DFT results

- Mn2InBiO6 (No. 146), cobalt at the manganese position (site 1 of 2), 1 in 8: r²SCAN+rVV10 (remark: doubtful: it includes the strain energy of another functional's geometry) substitution energy 2.38 eV
- SnVWMoS8 (No. 8): HSEsol calculated E_g 0.00 eV
- (11-20)-oriented CoFe4Mn2 surface (No. 160), 3.6 Å film: DFT-r2SCAN magnetization M 3.11 Bohr magnetons per atom
- GaAl3Mn3YO12 (No. 148): r²SCAN+rVV10 (remark: not the ground state) enthalpy of formation -2.85 eV/atom
- Au3Yb7 (No. 186), zirconium at the ytterbium position (site 1 of 3), 1 in 28: DFT-PBEsol substitution energy 1.01 eV
- (110)-oriented PdRhLa2Ge4 surface (No. 38), 4.6 Å film: DFT-r2SCAN density of states within about 0.2 eV of the Fermi energy 0.634 states/eV per atom
- InS (indium(II) sulfide) (No. 58), iridium at the sulfur position, 1 in 16: DFT-PBEsol substitution energy 2.68 eV
- CuC4NH3I (No. 2), gold at the copper position, 1 in 4: DD-r²SCANH calculated largest eigenvalue gap in the neighborhood of the Fermi level 2.430 eV, calculated energy gap between occupied and unoccupied states 2.430 eV; vs measured: undoped CuC4NH3I (P-1): optical gap = 2.28 eV (powder, diffuse reflectance)
- AgPdMgSr (No. 160): r²SCAN+rVV10 density of states within about 0.4 eV of the Fermi energy 0.360 states/eV per atom
- monoclinic double perovskite HfLa2MgO6, nitrogen at the oxygen position (site 1 of 3), 1 in 24: optB86b-vdW (remark: doubtful: it includes the strain energy of another functional's geometry) substitution energy 5.61 eV
- LiNa3B4C4 (No. 187): DFT-PBEsol (remark: doubtful: the cell and its end members may not have kept one structure) mixing energy relative to NaBC and LiBC in the P-6m2 structure 25.05 meV per atom
- IrNbTaTi (No. 216), neutral vacancy on the tantalum sublattice, 32-atom cell: r²SCAN-L density of states within about 0.4 eV of the Fermi energy 0.856 states/eV per atom
- Mo2WTa2S10 (No. 8), 2D sheet, 2 layers: HISS calculated E_g 0.00 eV
- MgRh6Si4 (P-6m2), neutral Si vacancy (9-fold site), 33-atom cell, from the pure elements: DFT-PBEsol formation energy 5.12 eV
- (0001)-oriented Sn4AuPt2 surface (No. 166), 9.2 Å film: DFT-PBEsol work function Φ 4.02 eV
- Ge2Si7C (No. 160): PET-OMAD-S (machine-learned potential) average volume per atom 18.4 Å^3/atom
- tetragonal calcium wolframate: DFT-HSE06 calculated largest eigenvalue gap in the neighborhood of the Fermi level 5.829 eV, calculated energy gap between occupied and unoccupied states 5.829 eV
- Zn2Ag2La, slab model of the (100) surface, about 8 Å thick (on the ordered crystal's own axes), with Cu for the outermost Ag: DFT-PBEsol work function Φ 3.52 eV
- (10-10)-oriented CoTa surface (No. 194), 8.6 Å film: DFT-r2SCAN E_surf 3.07 J/m^2
- CuKS (No. 194), neutral vacancy on the sulfur sublattice, 24-atom cell, from the pure elements: SevenNet-l3i5+D3(BJ) (machine-learned potential) formation energy 3.97 eV
- (11-20)-oriented NiFe2Mn surface (No. 156), 3.7 Å film: HSE12s density of states within about 0.2 eV of the Fermi energy 0.294 states/eV per atom, spin polarisation in the vicinity of the Fermi level 0.10 %, largest local magnetic moment (spin contribution) 4.442 μ_B
- HfTa5Mo6 (Immm), (001) surface, 6.8 Å film: DFT-r2SCAN avg. NN distance r_NN 2.762 Å, separation of the film's two opposite outermost atomic planes 4.613 Å, minimum nearest-neighbour distance 2.731 Å
- (100)-oriented Sn2Pb3SSe4 surface (No. 139), 8.5 Å film: DFT-r2SCAN avg. NN distance r_NN 2.796 Å, separation of the film's two opposite outermost atomic planes 7.480 Å, minimum nearest-neighbour distance 2.737 Å
- RuLuNaH6 (No. 216), neutral vacancy on the lutetium sublattice, 36-atom cell: BLYP total spin magnetic moment of the cell 2.998 μ_B, largest local magnetic moment (spin contribution) 0.632 μ_B